Calculated properties

| formula | symmetry | system | functional | remark | result | experiment |
|---|---|---|---|---|---|---|
| BaCr₂O₅ | Pmmn, orthorhombic | +3% uniaxial strain along [001] | r2SCAN | doubtful: the result may have an error that comes from the set-up or the analysis | largest spin moment on one atom 1.599 μB | - |
| AlFeLa₂O₆ | P4/mmm, tetragonal | - | r2SCAN+SOC | - | largest spin moment on one atom 4.128 μB; largest orbital moment on one atom, in size 0.013 μB | - |
| CuF₆Li₃ | R3, rhombohedral | on the lattice of Li3AgF6 | HSE06 | - | largest spin moment on one atom 1.209 μB | - |
| Ba₂CuO₇Si₂ | P4̄2₁m, tetragonal | at 6 GPa | PBEsol+U | - | largest spin moment on one atom 0.782 μB | - |
| FePd₄ | I4/m, tetragonal | spins 120° spiral | AM05 | - | largest spin moment on one atom 3.193 μB; energy relative to the parallel start 63.55 meV per Fe atom | - |
| CrInPt₂ | P4/mmm, tetragonal | - | HSE06 | doubtful: the run may have ended in a false, metastable or unconverged electronic or spin state | largest spin moment on one atom 3.787 μB | - |
| ScVCr2O6 | R3 | - | HSE06 | not the ground state | largest spin moment on one atom 2.913 μB; median energy of the optical transitions 9.028 eV | - |
| double perovskite CoLa₂O₆Pt | - | spins ferromagnetic | HSE06 | - | largest spin moment on one atom 2.648 μB | CoLa2O6Pt (monoclinic double perovskite, P21/c): ordered moment = 2.8 μB (for Co, 12 K, neutron powder diffraction) |
| graţianite (Bi₂MnS₄) | - | spins alternating (001) planes | TASK | - | largest spin moment on one atom 4.549 μB | - |
| MnO₆WZn₂ | P2₁/c, monoclinic | - | AK13 | - | largest spin moment on one atom 4.519 μB | - |
| FeS2I | C2/m | - | HSE06 | - | largest spin moment on one atom 1.153 μB | - |
| delafossite CuFeO₂ | R3̄m, rhombohedral | - | MS0 | - | largest spin moment on one atom 4.131 μB | ordered moment = 4.4 μB (delafosite, for Fe) |